Computed values

At the CHGNet 0.3.0 (machine-learned potential) level, rock salt PbTe shows a volume of 35.5 Å³/atom. As measured, PbTe (Fm-3m) has a volume of 33.73 Å³/atom (diffraction).

According to DFT-PBEsol, KSrCO$_{3}$F in P$\bar{6}$m2 (remark: without LO-TO splitting) has a top optical phonon of 1429 cm-1.

According to GFN1-xTB (tight binding), Ge3Si in P63mc (+4.5% shear strain between [0001] and [1-100]) (remark: without LO-TO splitting) has a top optical phonon of 328 cm-1.

According to DFT-r2SCAN, a sheet of ZrSn3S8 (+1.2% biaxial strain in its plane) has a hole mass (harmonic mean over directions) of 0.408 m_e, an energy relative to the unstrained cell of 3.050 meV/atom and a mean in-plane stress, positive in tension of 1.070 N/m.

According to DFT-PBEsol, CuAlW$_{2}$O$_{8}$ in C2/c has an energy of formation of -2.13 eV/atom.

At the DFT-PBEsol level, AuInCl$_{4}$ in C2/m shows a computed band gap of 0.83 eV.

According to DFT-PBEsol, Si$_{6}$C in R3m (-1.5% axial strain in the [11$\bar{2}$0] direction) has a computed band gap of 0.00 eV.

According to PBE+D3(BJ), alpha-Sn in Fd$\bar{3}$m (biaxial ε$_{∥}$ = +0.5%, (001) plane) has a volume of 36.1 Å³/atom. As measured, unstrained Sn (Fd-3m) has a volume of 34.19 Å³/atom (diffraction).

According to PBE+D3(BJ), B2NP in P-6m2 (at 1 GPa) has a mean electron mass of 0.10 m_e.

At the r2SCAN+D3(BJ) level, AuO$_{2}$F$_{6}$ in P$\bar{1}$ (under 8 GPa pressure) (remark: doubtful: the average over energy may be far from the value at the Fermi level itself, and can even change the other way) shows a density of states within about 0.2 eV of the Fermi level of 0.639 states/eV per atom.

According to DFT-PBEsol, zinc blende CdSe in F$\bar{4}$3m (biaxial ε$_{∥}$ = -1%, (001) plane) has a mean electron mass of 0.05 m_e. Experimentally, CdSe (F-43m) has an electron mass of 0.119 m_e (film, doped, 10.5 nm, 4.2 K, cyclotron resonance).

According to DFT-PBE, AlP in F$\bar{4}$3m (same cell size and shape as AlAs) has a computed band gap of 1.83 eV. Measurements on unstrained AlP (zincblende, F-43m) find a band gap of 2.45 eV (298 K, indirect).

At the DFT-PBE level, PbSiGe$_{2}$ in P$\bar{4}$m2 shows an energy of formation of 0.21 eV/atom.

At the rev-vdW-DF2 level, ordered HfSSe$_{0.5}$Te$_{0.5}$ in P3m1 (biaxial ε$_{∥}$ = +2.4%, (0001) plane) (remark: doubtful) shows a density of states within about 0.2 eV of the Fermi level of 0.278 states/eV per atom.

According to MACE-MPA-0 (machine-learned potential), Li$_{2}$PbSi in P6$_{3}$/mmc (remark: without LO-TO splitting) has a top optical phonon of 331 cm-1.

At the DFT-PBEsol level, Cr$_{3}$TaNb$_{2}$C$_{6}$ in P$\bar{6}$ shows a density of states within about 0.4 eV of the Fermi level of 0.434 states/eV per atom.

At the PBE+U level, orthorhombic Sr₃RuCrO₇ in Amm2 shows a lattice constant a of 5.547 Å, a lattice constant b of 5.547 Å and a lattice constant c of 20.71 Å.

According to DFT-PBE, cubic HfO$_{2}$ has a lowest optical phonon at the zone centre (negative if imaginary) of 224.9 cm⁻¹ and a mean electronic relative permittivity of 5.249. Measurements on HfO2 (phase not stated) find an electronic permittivity of 4 (refractive index squared).

At the MACE-MPA-0 (machine-learned potential) level, chalcopyrite CdGeAs$_{2}$ (biaxial ε$_{∥}$ = +0.75%, (001) plane) shows a lowest optical phonon at the zone centre (negative if imaginary) of 38.50 cm⁻¹.

At the DFT-PBE level, ordered CuZnAs$_{0.25}$P$_{0.75}$ in P$\bar{4}$3m shows a density of 5.993 g/cm³, a mean distance to the nearest neighbour of 2.462 Å, a lattice constant a of 5.743 Å and a mean distance from the Cu site to its 10 nearest neighbours of 2.719 Å.

According to PET-OMat-S+D3(BJ) (machine-learned potential), TaNb$_{2}$VO$_{10}$ in Pm (remark: without LO-TO splitting) has a top optical phonon of 973 cm-1.

At the DFT-PBEsol level, Zr$_{2}$PbSi in Pmn2$_{1}$ (remark: doubtful: it includes the strain energy of another functional's geometry) shows an energy of formation of -0.48 eV/atom.

At the DFT-PBEsol level, BaAl$_{4}$ in I4/mmm shows a volume of 23.1 Å³/atom.

At the PET-OMAD-S (machine-learned potential) level, ZrPtSi in Pnma (biaxial ε$_{∥}$ = +1.5%, (001) plane) shows a volume of 16.4 Å³/atom. When unstrained ZrPtSi (Pnma) is measured, the volume is 16.17 Å³/atom (295 K, diffraction).